First-principles data

SrCoF6 (space group R-3m, #166), +1.5% strain applied along the [1-100] axis by GGA-PBEsol (remark: doubtful; without LO-TO splitting) => maximum zone-center phonon frequency (no LO-TO splitting) 614 cm^-1
BaSrCa2Sb2O (space group I4mm, #107), -1.2% (001) biaxial strain by HSE (remark: without LO-TO splitting) => maximum zone-center phonon frequency (no LO-TO splitting) 307 cm^-1
potassium niobate (space group Amm2, #38) by r²SCAN (remark: without LO-TO splitting) => maximum zone-center phonon frequency (no LO-TO splitting) 603 cm^-1; vs experiment: highest zone-centre phonon 601 cm⁻¹ (orthorhombic perovskite, ceramic, Raman)
AuAl (space group Pnma, #62) by vdW-DF-C09 (remark: doubtful: it relaxed to a cell whose proportions differ from the given one's by over 8%; without LO-TO splitting) => maximum zone-center phonon frequency (no LO-TO splitting) 350 cm^-1